Simulation summary

With r²SCAN, we obtain for Pd4AgHg3 (space group Cmmm) a bulk elastic modulus of 133 GPa. With r²SCAN, we obtain for the (0001) C$_9$Rb$_2$ surface (space group P6/mmm) a surface energy per unit area of 0.1 J/m2. With r²SCAN, we obtain for AgGa$_2$LiO$_4$ (space group Pc) a formation energy from the elements of -1.7 eV/atom. Calculations on AgCo$_2$Se$_4$ (space group Fd$\bar{3}$m) with r2SCAN+rVV10 yield a net magnetization of 0.0 μB/atom. Calculations on Cs2MgCl4 (space group Pnma) with r2SCAN+rVV10 yield a bulk elastic modulus of 15 GPa. Calculations on Cu$_2$PaRbS$_4$ (space group C2/m) with HSE yield a V/N of 25 Å^3/atom. With r²SCAN, we obtain for LaGdUO6 (space group C2/m) a modulus of rigidity of 68 GPa and a tensile modulus of 180 GPa. Calculations on TaNb3C4 (space group Cmmm) with r²SCAN yield a modulus of rigidity of 219 GPa and a tensile modulus of 535 GPa. With HSE, we obtain for BaNb2O6 (space group P-3) a computed energy band gap of 5.3 eV. Measurements on BaNb2O6 (C2221) find a band gap of 3.77 eV (powder, diffuse reflectance). With r2SCAN+rVV10, we obtain for In3GaBi4 (space group P-43m) a net magnetization of 0.0 μB/atom. With r²SCAN, we obtain for Nd28C2O41 (space group P-1) a bulk elastic modulus of 128 GPa. Calculations on Ba$_7$CuNb$_{16}$O$_{48}$ (space group P1) with r2SCANh yield a formation energy from the elements of -3.0 eV/atom. With r²SCAN, we obtain for As$_2$O$_7$Si (space group P2$_1$) a modulus of rigidity of 44 GPa and a tensile modulus of 113 GPa. With r²SCAN, we obtain for Co$_4$HfMn (space group F$\bar{4}$3m) a net magnetization of 1.6 μB/atom. With r²SCAN, we obtain for NdCo9Si4 (space group I4/mcm) (remark: 4f moments left out) a maximum atomic magnetic moment μ$_{max}$ of 1.65 μB, a magnetization of 0.69 T, a magnitude of the spin polarization at the Fermi level of 47 % and a ferromagnetic stabilization energy relative to the lowest competing magnetic order of 20 meV per magnetic atom. As measured, NdCo9Si4 (I4/mcm) has a saturation moment per atom of 0.251 μB (2 K, magnetisation at 6 T). With r²SCAN, we obtain for interstitial H in Lu5MgAl5SiO18 (space group P21) a binding energy of a single interstitial H atom of -3.45 eV, a change in cell volume induced by one extra hydrogen atom of 5.8 Å^3 and a change in total magnetization of the cell upon insertion of one H atom of 1 μB. With r²SCAN, we obtain for STa (space group P$\bar{6}$m2) a V/N of 15 Å^3/atom. With HSE, we obtain for AgBi$_{12}$Ga$_{11}$O$_{48}$ (space group Cmmm) (remark: the magnetic order is undecided) a maximum atomic magnetic moment μ$_{max}$ of 0.86 μB and a magnetization of 0.03 T. With r²SCAN, we obtain for AlCuLiZn (space group F$\bar{4}$3m) a bulk elastic modulus of 92 GPa. With HSE06+D3, we obtain for BrCd$_4$Cl$_4$F$_2$HO (space group R$\bar{3}$m) a formation energy from the elements of -1.4 eV/atom. Calculations on the (001) N$_2$Sn$_2$Sr$_5$Zn surface (space group P4/mmm) with RPBE yield a ΔE_N (RPBE) of 0.60 eV. With r2SCAN+rVV10, we obtain for O$_6$RaSrTi$_2$ (space group Pm$\bar{3}$m) a net magnetization of 0.0 μB/atom. Calculations on Fe$_3$Ge$_3$Mn$_2$ (space group P6$_3$/mmc) with r²SCAN yield a formation energy from the elements of -0.1 eV/atom. With HSE06 with spin-orbit coupling, we obtain for NiAs-type BeTe a computed energy band gap of 0.0 eV. In experiments on BeTe (zinc blende, F-43m), the band gap is 2.8 eV (300 K, indirect, optical reflection).